First-principles data

AuBiCs₂ in #63, neutral native Cs interstitial, 32-atom supercell by HSE06 → computed largest spacing between adjacent energy levels near the Fermi level 1.013 eV, computed E_gap (HOMO-LUMO) 0.000 eV
ordered Ga₀.₅Al₀.₅Te₀.₃₇₅Se₀.₆₂₅ in #156, neutral vacant Se site (site 3 of 5), 48-atom supercell by HSE06+D3(BJ) → computed largest spacing between adjacent energy levels near the Fermi level 0.826 eV, computed E_gap (HOMO-LUMO) 0.826 eV
zinc-blende beryllium sulfide in #216, Sb atom occupying a Be lattice site, 1 out of 16 by DSH → computed largest spacing between adjacent energy levels near the Fermi level 1.925 eV, computed E_gap (HOMO-LUMO) 0.000 eV; vs expt.: undoped BeS (F-43m): band gap = 5.5 eV
ordered In₀.₅Ga₀.₅Se in #51, Tl atom occupying an In lattice site, 1 out of 8 by DD-r2SCANH → computed largest spacing between adjacent energy levels near the Fermi level 1.684 eV, computed E_gap (HOMO-LUMO) 1.684 eV
Ba₂Nb₂O₇ in #4 by RS-DDH → computed largest spacing between adjacent energy levels near the Fermi level 4.811 eV, computed E_gap (HOMO-LUMO) 4.811 eV
Cl₆LiNa₂Sc in #146, neutral vacant Na site (site 2 of 2), 40-atom supercell by PBEsol (remark: doubtful: the moment doesn't fit the electron count, so bands are partly filled on this k-mesh) → computed largest spacing between adjacent energy levels near the Fermi level 4.021 eV, computed E_gap (HOMO-LUMO) 0.000 eV
Al₂Ga₅N₇ in #44, As atom occupying a N lattice site (site 4 of 4), As doping level: 2.86% by HSE06 → computed largest spacing between adjacent energy levels near the Fermi level 2.783 eV, computed E_gap (HOMO-LUMO) 2.783 eV
Ag2Cr2O7 in C2/m, Ca substituting for Ag, 1 in 6 by HSE06 → computed largest spacing between adjacent energy levels near the Fermi level 1.129 eV, computed E_gap (HOMO-LUMO) 0.000 eV, net μ_spin per cell 1 Bohr magnetons, highest spin moment of any atom 0.418 Bohr magnetons
O₇PbTi₃ in #11, In atom occupying a Pb lattice site, 1 out of 4 by HISS → computed largest spacing between adjacent energy levels near the Fermi level 3.096 eV, computed E_gap (HOMO-LUMO) 0.426 eV, net μ_spin per cell 1 Bohr magnetons, highest spin moment of any atom 0.338 Bohr magnetons
wurtzite-stannite copper zinc silicon selenide, Sb atom occupying a Cu lattice site, 1 out of 8 by DD-r2SCANH → computed largest spacing between adjacent energy levels near the Fermi level 1.191 eV, computed E_gap (HOMO-LUMO) 1.191 eV; vs expt.: undoped Cu2ZnSiSe4 (orthorhombic, wurtzite-derived, Pmn21): band gap = 2.2 eV
zinc gallate (ZnGa₂O₄) in #74 by r2SCAN+rVV10 → computed largest spacing between adjacent energy levels near the Fermi level 2.085 eV, computed E_gap (HOMO-LUMO) 2.085 eV
LiLuS₂ in #166, As atom occupying a S lattice site, 1 out of 14 by LDA (remark: doubtful: the moment doesn't fit the electron count, so bands are partly filled on this k-mesh) → computed largest spacing between adjacent energy levels near the Fermi level 1.190 eV, computed E_gap (HOMO-LUMO) 0.000 eV
tetragonal strontium molybdate, Cr atom occupying a Mo lattice site, 1 out of 4 by DD-r2SCANH → computed largest spacing between adjacent energy levels near the Fermi level 5.885 eV, computed E_gap (HOMO-LUMO) 5.885 eV
Al₂GaN₃ in #12 by PBE0 → computed largest spacing between adjacent energy levels near the Fermi level 5.047 eV, computed E_gap (HOMO-LUMO) 5.047 eV; vs expt.: Al2GaN3 (alloy, P63mc): band gap = 4.87 eV (film, optical transmittance and reflectance)
ordered Ga₀.₃₇₅Al₀.₆₂₅P₀.₇₅As₀.₂₅ in #6, neutral vacant P site (site 1 of 6), 32-atom supercell by DD-r2SCANH (remark: doubtful: a hybrid seldom loses a moment, so this one has probably kept a false state from its start) → computed largest spacing between adjacent energy levels near the Fermi level 1.405 eV, computed E_gap (HOMO-LUMO) 0.000 eV, net μ_spin per cell 0.000 Bohr magnetons, highest spin moment of any atom 0.000 Bohr magnetons
AlCuSTe in #9 by HSE06 → computed largest spacing between adjacent energy levels near the Fermi level 2.504 eV, computed E_gap (HOMO-LUMO) 2.504 eV
m-lanthanum vanadate, Ir atom occupying a vanadium lattice site, 1 out of 4 by HSE06 → computed largest spacing between adjacent energy levels near the Fermi level 2.717 eV, computed E_gap (HOMO-LUMO) 2.717 eV; vs expt.: undoped LaVO4 (monoclinic monazite, P21/c): band gap = 3.4 eV (powder, 300 K, diffuse reflectance)
15R-zinc sulfide, Sb atom occupying a Zn lattice site (site 2 of 5), Sb doping level: 5% by HSE06 (remark: doubtful: the run may have ended in a false, metastable or unconverged electronic or spin state) → computed largest spacing between adjacent energy levels near the Fermi level 1.553 eV, computed E_gap (HOMO-LUMO) 0.000 eV; vs expt.: undoped ZnS (phase not stated): band gap = 3.54 eV (bulk)
In₂S₅Sn in #1, Al atom occupying an In lattice site (site 1 of 2), 1 out of 8 by HSE06 → computed largest spacing between adjacent energy levels near the Fermi level 2.562 eV, computed E_gap (HOMO-LUMO) 2.562 eV
AuClCsRb in #160, K atom occupying a Rb lattice site, 1 out of 7 by MGGAC → computed largest spacing between adjacent energy levels near the Fermi level 2.903 eV, computed E_gap (HOMO-LUMO) 2.903 eV
LaO₂ in #71, Zr atom occupying a La lattice site, 1 out of 10 by r2SCAN+D3(BJ)-ATM → computed largest spacing between adjacent energy levels near the Fermi level 1.390 eV, computed E_gap (HOMO-LUMO) 1.390 eV
Cl₆K₂SnSr in #146, Ba atom occupying a K lattice site (site 2 of 2), 1 out of 6 by HSE06 → computed largest spacing between adjacent energy levels near the Fermi level 2.392 eV, computed E_gap (HOMO-LUMO) 1.998 eV, net μ_spin per cell 1 Bohr magnetons, highest spin moment of any atom 0.378 Bohr magnetons
InSe₃Y in #156, Te atom occupying a Se lattice site (next to 1 In), 1 out of 27 by PBEsol0 → computed largest spacing between adjacent energy levels near the Fermi level 2.026 eV, computed E_gap (HOMO-LUMO) 2.026 eV
ordered Mg₀.₅Zn₀.₅S in #156, Au atom occupying a Mg lattice site, 1 out of 9 by DD-RSH-CAM (remark: doubtful: the run may have ended in a false, metastable or unconverged electronic or spin state) → computed largest spacing between adjacent energy levels near the Fermi level 2.866 eV, computed E_gap (HOMO-LUMO) 0.000 eV, highest spin moment of any atom 0.239 Bohr magnetons
ordered Sc₀.₂In₀.₄Ga₀.₄N in #8 by DD-r2SCANH → computed largest spacing between adjacent energy levels near the Fermi level 2.455 eV, computed E_gap (HOMO-LUMO) 2.455 eV
ordered Cd₀.₆₂₅Zn₀.₃₇₅Se in #156, neutral vacant Se site (site 3 of 8), 48-atom supercell by HSEsol → computed largest spacing between adjacent energy levels near the Fermi level 1.349 eV, computed E_gap (HOMO-LUMO) 1.349 eV
ordered Cd₀.₁₂₅Zn₀.₈₇₅S₀.₇₅Te₀.₂₅ in #8 by HSE06 → computed largest spacing between adjacent energy levels near the Fermi level 1.776 eV, computed E_gap (HOMO-LUMO) 1.776 eV
In₂N₄ScY in #139, neutral interstitial F, 32-atom supercell by HSE06 → computed largest spacing between adjacent energy levels near the Fermi level 0.794 eV, computed E_gap (HOMO-LUMO) 0.000 eV
ordered Sn₀.₃Ge₀.₁Si₀.₆ in #8 by evGW@r2SCAN → computed largest spacing between adjacent energy levels near the Fermi level 0.535 eV, computed E_gap (HOMO-LUMO) 0.535 eV
Cd₂MgSeTe₂ in #1, S atom occupying a Se lattice site (next to 2 Cd and 2 Mg), 1 out of 6 by PBEsol → computed largest spacing between adjacent energy levels near the Fermi level 0.979 eV, computed E_gap (HOMO-LUMO) 0.979 eV
ordered In₀.₆Ga₀.₄P₀.₈Sb₀.₂ in #1 by r2SCAN+rVV10 → computed largest spacing between adjacent energy levels near the Fermi level 0.776 eV, computed E_gap (HOMO-LUMO) 0.776 eV
ordered Cd₀.₆Hg₀.₄Se₀.₈Te₀.₂ in #1, Cu atom occupying a Hg lattice site (next to 2 Se and 2 Te), 1 out of 6 by HSE06 → computed largest spacing between adjacent energy levels near the Fermi level 0.236 eV, computed E_gap (HOMO-LUMO) 0.000 eV